Simulation summary

Crystal & Symmetry & Case & Theory & Remark & Result & experiment \\
\hline
RbK2TlI4 & P2/m & - & DFT-r2SCAN & - & avg. NN distance at the I site (6 neighbors) 3.581 Å & - \\
α-quartz GeO$_2$ & - & - & LDA+U & - & cell volume per atom 12.7 Å^3/atom & volume = 13.53 Å³/atom (diffraction) \\
Ba2IrZnO6 & Fm-3m & -2% biaxial strain in the (001) plane & PET-OMat-S (machine-learned potential) & not the ground state & strain-induced change in total energy 5.944 meV atom⁻¹; half-trace of the in-plane stress tensor (compression negative) -3.587 GPa & - \\
YBi$_3$S$_4$Se$_2$ & Pm, #6 & - & HSE06+D3(BJ) & - & cell volume per atom 25.6 Å^3/atom & - \\
Mo$_2$Cr$_3$Fe & R$\bar{3}$m, #166 & +1.5% axial strain in the [11$\bar{2}$0] direction & PET-OMat-S (machine-learned potential) & - & cell volume per atom 12.9 Å^3/atom & - \\
ordered In$_{0.125}$Ga$_{0.375}$Al$_{0.5}$Sb & R3m, #160 & - & DFT-PBEsol & doubtful & κ$_{ph}$ ∥ c at 300 K 9.569 W m-1 K-1 & - \\
Mg3HgS3Se & Cm & - & DFT-HSE06 & - & calculated band gap E$_g$ 2.52 eV & - \\
BiSb$_3$S$_4$Te$_2$ & Cm, #8 & +1% axial strain in the [010] direction & r2SCAN+D3(BJ) & - & first-shell Bi bond distance (max.) 2.881 Å; mean transverse strain ε$_{trans}$ -0.371 % & - \\
Sr2BN2Cl & R-3m & - & M05 & - & calculated band gap E$_g$ 4.86 eV & - \\
TiRu3Al2 & Cmmm & - & PET-OMat-S (machine-learned potential) & - & cell volume per atom 13.9 Å^3/atom & - \\
CsNO$_3$ & Pmmn, #59 & (100) plane strained biaxially by -1% & DFT-r2SCAN & - & cell volume per atom 17.3 Å^3/atom & unstrained CsNO3 (P31): volume = 18.00 Å³/atom (diffraction) \\
ordered In$_{0.5}$Ga$_{0.5}$N & R$\bar{3}$m, #166 & (10$\bar{1}$0) plane strained biaxially by -0.8% & LAK & - & strain-induced change in total energy 1.896 meV atom⁻¹; half-trace of the in-plane stress tensor (compression negative) -3.088 GPa & - \\
HfCl$_2$ & R3m, #160 & - & HSE06+D3 & - & calculated band gap E$_g$ 1.45 eV & - \\
ordered AlP$_{0.6}$As$_{0.4}$ & C2, #5 & - & MACE-MPA-0 (machine-learned potential) & - & cell volume per atom 21.7 Å^3/atom & - \\
CaPdIn$_5$ & P4/mmm, #123 & - & PET-OMat-S (machine-learned potential) & - & second-order elastic constant C$_{44}$ 22.24 GPa; VRH Poisson's ratio 0.291; longitudinal wave velocity of the polycrystalline aggregate 3.334 km/s; transverse wave speed c$_T$ in a polycrystalline solid 1.809 km/s; elastic Debye temperature θ$_D$ 206.4 K & - \\
TiNb$_2$C$_2$ & Immm, #71 & - & DFT-HSE06 & - & formation energy per atom -0.77 eV per atom & - \\
AgAl$_4$ & R$\bar{3}$m, #166 & +2% uniaxial deformation along [11$\bar{2}$0], cell otherwise fixed & DFT-r2SCAN & - & mean density of states in a window of roughly ±0.2 eV centred on E$_F$ 0.298 states/eV per atom; strain-induced change in total energy 3.216 meV atom⁻¹; σ (uniaxial, tension positive) 3.068 GPa & - \\
Zr$_3$PdPt$_2$Zn$_3$In$_3$ & Imm2, #44 & - & DFT-HSE06 & - & mean density of states in a window of roughly ±0.4 eV centred on E$_F$ 0.308 states/eV per atom & - \\
ordered MgS$_{0.5}$Se$_{0.5}$ & P$\bar{4}$m2, #115 & - & DFT-PBEsol & - & cell volume per atom 24.3 Å^3/atom & - \\
Cs$_2$AuI & P4/mmm, #123 & - & DFT-PBEsol & - & calculated min. direct gap 2.688 eV & - \\
TiNb$_2$Mn & Immm, #71 & - & r2SCAN+rVV10 & - & calculated band gap E$_g$ 0.00 eV & - \\
ordered Cs$_{0.5}$Rb$_{0.5}$Na$_{0.25}$Li$_{0.75}$S & Fmm2, #42 & - & DFT-PBEsol & - & total (electronic + ionic) dielectric constant 9.6 & - \\
Cs$_4$AuAgAs$_2$ & C2/m, #12 & - & GW (G₀W₀@r2SCAN) & - & calculated min. direct gap 1.801 eV & - \\
Au$_3$Ag & Cmmm, #65 & - & HSE12s & - & mean density of states in a window of roughly ±0.4 eV centred on E$_F$ 0.253 states/eV per atom & - \\
TaPtGa & P6$_3$/mmc, #194 & - & PET-OMat-S (machine-learned potential) & - & cell volume per atom 16.0 Å^3/atom & - \\
HgBe$_2$S$_2$Se & R3m, #160 & - & DFT-r2SCAN & - & hole effective mass m$_h$* harmonically averaged over directions 0.383 m_e & - \\
InGeS3 & C2/m & - & rVV10 & - & electron effective mass 0.30 m_e & - \\
ScRhNi$_2$ & P4/mmm, #123 & - & r2SCAN+rVV10 & - & cell volume per atom 13.2 Å^3/atom & - \\
TiRu5 & P-62m & - & DFT-r2SCAN & - & ρλ figure of merit for c-axis transport 6.209 10⁻¹⁶ Ω m² & - \\
Sr$_2$GaTaO$_6$ & I4/m, #87 & - & EV93 & - & calculated band gap E$_g$ 4.36 eV & - \\
ordered RbMg$_{0.5}$Cd$_{0.5}$F$_3$ & Fm$\bar{3}$m, #225 & (001) plane strained biaxially by +1.5% & HSEsol & - & calculated min. direct gap 7.064 eV & - \\
Sn6S2SeTe3 & C2/m & - & DFT-r2SCAN & without LO-TO splitting & top zone-centre optical mode 149 cm⁻¹ & - \\